compound	symmetry	system	method	remark	result	measured
ZrN	P-62m	-	LDA	-	density of states within about 0.4 eV of the Fermi level 0.583 states/eV per atom	-
V2RuSi2	P4/mbm	-	r²SCAN	-	calculated band gap 0.0 eV	-
wolframite-type MgMoO4	-	Zr_{Mo} defect, 12.5% Zr doping	HSE06	-	calculated widest gap near the Fermi level 1.973 eV; calculated gap between filled and empty levels 0.654 eV; net spin moment of the cell 2 μB; largest spin moment on one atom 0.476 μB	undoped MgMoO4 (C2/m): band gap 4.97 eV (single crystal, optical absorption edge)
ZrCr6Ge6	P6/mmm	-	PET-OMat-S (machine-learned potential)	-	bulk modulus 160 GPa	-
Ir2NiCu2Al5	Amm2	-	r²SCAN	-	calculated band gap 0.0 eV	-
karrooite (MgTi2O5)	Cmcm	Sb substituting for Ti, 1 in 12	PBEsol	-	substitution energy 6.4 eV	-
NbRh2Al3	P4/mmm	-	OFR2	-	density of states within about 0.4 eV of the Fermi level 0.379 states/eV per atom	-
Pd3Au3Ag3InSn5	R3	-	r2SCAN+SOC	doubtful: it includes the strain energy of another functional's geometry	energy of mixing from PdAuAgSn2 and PdAuAgIn2 in the P3m1 structure -7.307 meV/atom	-